Benchmark for Na2USiO6 (I41/acd)

Density: measured: 4.85 g/cm³ (single crystal) | calculated: r2SCAN 4.87 g/cm³
Volume: measured: 13.52 Å³/atom (diffraction) | calculated: r2SCAN 13.93 Å³/atom